First-principles data

| Crystal | Space group | System | experiment | Functional | Remark | Result |
|---|---|---|---|---|---|---|
| InGa3Se4 | P3m1 | - | - | PBEsol+D3 | - | mean electron mass 0.09 electron masses |
| W2MoCrN4 | P-3m1 | - | - | DFT-r2SCAN | doubtful | volume 9.6 Å³ per atom |
| Al (aluminum) | I4_1/amd | - | - | optB88-vdW | - | resistivity times mean free path, ρλ (in the basal plane) 5.215 10⁻¹⁶ Ω m²; resistivity times mean free path, ρλ (along c) 4.306 10⁻¹⁶ Ω m² |
| Co4BC | I422 | spins ferromagnetic | - | LDA (VWN) | - | net moment 0.53 μB per atom |
| 4H-SiC | P63mc | +1.5% biaxial strain in the (0001) plane | - | GFN1-xTB (tight binding) | - | energy relative to the unstrained cell 7.588 meV/atom; mean in-plane stress, positive in tension 7.005 GPa |
| Zn2SeTe | R3m | - | - | Stillinger-Weber (force field) | without LO-TO splitting | top optical phonon 314 cm⁻¹ |
| Hf2ZrSSe5 | P3m1 | +0.8% biaxial strain in the (0001) plane | - | PBE+D3(BJ) | - | lattice constant a 3.739 Å; lattice constant c 17.99 Å; density 6.673 g/cm³; mean distance to the nearest neighbour 2.652 Å; shortest distance from S to its first shell of neighbours 2.562 Å; longest distance from S to its first shell of neighbours 2.562 Å |
| β-Zn2V2O7 | C2/m | -2.4% uniaxial strain along [100] | - | DFT (LDA) | - | mean electron mass 1.32 electron masses |
| B11 TiCu | - | at 10 GPa | TiCu (P4/nmm) at ambient pressure: melting point = 1257 K (thermal analysis) | DFT-PBEsol | - | density of states within about 0.2 eV of the Fermi level 0.563 states/eV per atom; mean Fermi velocity 4.062 10⁵ m/s; melting point 1362 K |
| Ag2InGaTe4 | Aem2 | - | - | DFT (LDA) | - | volume 30.6 Å³ per atom |
| AlGaZnO4 | R3m | -3% uniaxial strain along [11-20] | - | DFT-PBE | - | mean electron mass 0.26 electron masses |
| TaMo3Te8 | P-6m2 | - | - | DFT (LDA) | - | volume 24.7 Å³ per atom |
| NaVSe2 | R-3m | - | - | PET-OMat-S (machine-learned potential) | - | volume 21.2 Å³ per atom |
| rock-salt InAs | Fm-3m | - | InAs (F-43m): volume = 27.79 Å³/atom (diffraction) | revPBE+D3(BJ) | - | volume 22.6 Å³ per atom |
| orthorhombic SZO | Pnma | -3% uniaxial strain along [010] | - | DFT-PBEsol | doubtful: two programs disagree under PBEsol | hole mass (harmonic mean over directions) 1.403 m_e |
| InAuAl2P4 | Pmm2 | -1.6% uniaxial strain along [010] | - | GFN1-xTB (tight binding) | - | volume 22.5 Å³ per atom |
| MnWO3F2 | Cmcm | - | - | PBE+U | - | computed gap between filled and empty bands at the mesh's k-points, which can be wider than the band gap (0 if under 0.1 eV) 3.17 eV |
| NiFe | Fd-3m | - | - | DFT-r2SCAN | doubtful: it includes the strain energy of another functional's geometry | energy of formation 0.00 eV per atom |
| W3MoS2Te6 | Pm | -1.2% uniaxial strain along [100] | - | rev-vdW-DF2 | - | volume 24.2 Å³ per atom |
| PbMg2SeTe2 | Imm2 | +1% uniaxial strain along [010] | - | DFT-r2SCAN | - | energy relative to the unstrained cell 0.246 meV/atom; uniaxial stress, positive in tension 0.219 GPa |
| Sc4ZnPb | P-6m2 | - | - | SevenNet-0 (machine-learned potential) | without LO-TO splitting | top optical phonon 200 cm⁻¹ |
| CdZnSSe | Pmm2 | - | Cd0.5Zn0.5S0.5Se0.5 (wurtzite, P63mc): band gap = 2.45 eV (film, 300 K, optical transmission) | HSE06@PBE | - | computed band gap 1.76 eV |
| TiWN | Cm | - | - | DFT-r2SCAN | - | lattice constant a 5.121 Å; lattice constant b 8.887 Å; lattice constant c 4.778 Å; density 11.26 g/cm³; mean distance to the nearest neighbour 2.077 Å; β of the conventional cell 90.24 ° |
| Zn5S4Se | R3m | - | - | LAK | - | mean electron mass 0.21 electron masses |
| WMoSe4 | P-6m2 | +3.6% shear strain between [1-100] and [11-20] | unstrained WMoSe4 (alloy, P63/mmc): smallest direct gap = 1.6 eV (80 K, reflectance) | PBE+D3(BJ) | - | computed smallest direct gap 1.326 eV |
| BaCrSb2 | I4/mmm | - | - | DFT-PBEsol | - | lattice constant a 4.321 Å; lattice constant c 24.64 Å; density 6.248 g/cm³; mean distance to the nearest neighbour 2.986 Å; shortest distance from Sb to its first shell of neighbours 2.698 Å; longest distance from Sb to its first shell of neighbours 3.056 Å |
| Cs3Sr | Pm-3m | - | - | optB88-vdW | - | density of states within about 0.2 eV of the Fermi level 1.250 states/eV per atom; mean Fermi velocity 3.032 10⁵ m/s; shear modulus (Hill average) 1.45 GPa; Young's modulus (Hill average) 3.86 GPa; elastic constant C11 4.49 GPa; elastic constant C12 3.37 GPa |
| Al3B5N8 | P3m1 | - | - | PBE+D3(BJ) | - | volume 10.1 Å³ per atom |
| Li2InPb | Fm-3m | +2% biaxial strain in the (001) plane | - | DFT-r2SCAN | - | density 6.674 g/cm³; mean distance to the nearest neighbour 3.006 Å; shortest distance from Pb to its first shell of neighbours 3.006 Å; longest distance from Pb to its first shell of neighbours 3.006 Å; strain normal to the (001) plane -1.992 % |
| RbScRu2O6 | P4/mmm | - | - | DFT-PBE | - | density of states within about 0.2 eV of the Fermi level 0.571 states/eV per atom |
| W4S7Se | P3m1 | -1% uniaxial strain along [11-20] | - | optB88-vdW | - | hole mass (harmonic mean over directions) 0.943 m_e |
| Mg2Zn2TeSe3 | Fmm2 | -1.5% biaxial strain in the (001) plane | - | PBE+D3(BJ) | - | mean electron mass 0.14 electron masses |